Computed values

r²SCAN+D4 predicts that CF4 phase II (under an applied pressure of 1 GPa) has a theoretical smallest valence-to-conduction band gap at the same k-point of 10.78 eV.
optB88-vdW predicts that tetragonal SrTi2C2 (space group #139) has a theoretical bandgap of 0.00 eV.
DFT-PBEsol gives orthorhombic Ca3YLu2Ir6 (space group #65) a minimum optical phonon frequency ω_min at the Γ point (imaginary modes negative) of 62.38 cm-1.
DFT-r2SCAN predicts that orthorhombic Ca2Zn2AsS2Cl (space group #44) has a directional harmonic mean hole mass ⟨1/m_h*⟩⁻¹ of 0.791 m_0.
mBEEF predicts that 2H-MoTe2 (space group P63/mmc) (-1.5% uniaxial strain along [0001]) has a theoretical smallest valence-to-conduction band gap at the same k-point of 1.017 eV. As measured, unstrained MoTe2 (P63/mmc) has a smallest direct gap of 1.06 eV (spectroscopic ellipsometry).
PET-MAD-S 1.6 (machine-learned potential) gives trigonal In2Ga2N3As (space group #156) a minimum optical phonon frequency ω_min at the Γ point (imaginary modes negative) of 50.83 cm-1.
TM gives L10 MnPd (space group P4/mmm) (-0.75% uniaxial strain along [110]) a D(E) averaged from about 0.4 eV below to about 0.4 eV above E_F of 0.513 states/eV per atom, a maximum atom-resolved spin moment of 3.887 μB, an energy difference ΔE with respect to the unstrained lattice of 0.467 meV per atom and a uniaxial stress (tension positive) of -1.197 GPa. As measured, unstrained MnPd (CuAuI type, P4/mmm) has an ordered moment of 4.4 μB (for Mn, 298 K, neutron diffraction).
DFT-PBEsol gives tetragonal YZrO2 (space group #123) a theoretical bandgap of 0.00 eV.